At the r2SCAN meta-GGA level, AlBAs2 (space group P1) shows a lattice parameter a of 3.664 Å, a unit-cell parameter b of 6.543 Å and a unit cell dimension c of 9.693 Å.

At the r2SCAN meta-GGA level, Ag2PbBr4 (space group #12) shows a lattice parameter a of 12.67 Å, a unit-cell parameter b of 4.539 Å and a unit cell dimension c of 7.885 Å.

According to r2SCAN meta-GGA, a Ge dopant on a Ta site in Ba2BiTaO6 (space group #148) (1 out of 4) has a lattice parameter a of 6.028 Å, a unit cell dimension c of 14.67 Å, a mean dopant-site bond length (CN = 6) of 1.948 Å and a change in average atomic volume of -2.466 %.

At the r2SCAN meta-GGA level, Sc4IrAl3 (space group #47) shows a lattice parameter a of 3.479 Å, a unit-cell parameter b of 4.636 Å and a unit cell dimension c of 9.144 Å.

At the r2SCAN meta-GGA level, a sheet of HfZrSSe3 shows a lattice parameter a of 3.765 Å, a unit-cell parameter b of 6.511 Å and a z_max − z_min of the atomic positions of 3.147 Å.

According to r2SCAN meta-GGA, Os2B3 (space group #194) has a lattice parameter a of 2.928 Å and a unit cell dimension c of 12.88 Å. Experimentally, it has a = 2.91, c = 12.91 Å (hexagonal).

At the DFT (PBEsol) level, an Er dopant on a Ba site in cubic BaSnO3 (1 out of 8) shows a lattice parameter a of 4.120 Å, a mean dopant-site bond length (CN = 12) of 2.829 Å and a change in average atomic volume of -0.148 %.

According to r2SCAN meta-GGA, La substituting for Ca in Sr2CaCu2 (space group P4/mbm) (1 in 6) has a lattice parameter a of 8.065 Å, a unit cell dimension c of 4.615 Å, a mean dopant-site bond length (CN = 4) of 3.224 Å and a change in average atomic volume of -0.014 %.

At the HSE06 hybrid DFT level, Sc2CrF8 (space group #12) shows a lattice parameter a of 8.555 Å, a unit-cell parameter b of 6.513 Å, a unit cell dimension c of 5.224 Å, a crystallographic density Dx of 3.434 g/cm^3, a mean distance to the closest neighbouring atom of 2.028 Å and a β (conventional cell) of 102.4 degrees.

According to r2SCAN meta-GGA, an Ir dopant on a Si site in FeSi2 (space group #123) (1 out of 16) has a lattice parameter a of 2.675 Å, a unit cell dimension c of 5.193 Å, a mean dopant-site bond length (CN = 5) of 2.492 Å and a change in average atomic volume of 1.365 %.

At the DFT (PBEsol) level, Cs2AgIrCl6 (space group Fm-3m) shows a lattice parameter a of 10.05 Å.

According to r2SCAN meta-GGA, VCoPt14 (space group P4/mmm) has a lattice parameter a of 5.497 Å and a unit cell dimension c of 7.914 Å.

At the r2SCAN meta-GGA level, YSc4CuS8 (space group #160) shows a lattice parameter a of 7.513 Å and a unit cell dimension c of 18.76 Å.

According to r2SCAN meta-GGA, an Ag dopant on a Ta site in Ta2O5 (space group #65) (1 out of 8) has a lattice parameter a of 3.888 Å, a unit-cell parameter b of 12.96 Å, a unit cell dimension c of 3.857 Å, a mean dopant-site bond length (CN = 6) of 2.024 Å and a change in average atomic volume of 0.702 %.

At the r2SCAN meta-GGA level, Cs3CdH5 (space group #140) shows a lattice parameter a of 8.377 Å and a unit cell dimension c of 12.70 Å. As measured, it has a = 8.424, c = 12.592 Å.

According to r2SCAN meta-GGA, a Te dopant on a S site in LaAuS2 (space group #58) (1 out of 16) has a lattice parameter a of 6.336 Å, a unit-cell parameter b of 7.398 Å, a unit cell dimension c of 4.479 Å, an average distance from the impurity site to its closest neighbour of 2.574 Å and a change in average atomic volume of 1.965 %.